Sr2CdTeO6 (P21/c) by DFT (r2SCAN) => ε_s 14
magnesium orthovanadate (Cmce, No. 64) by r2SCAN+rVV10 => ε_s 9 [observed: static permittivity 9.59 (polycrystal, microwave measurement at 13.69 GHz)]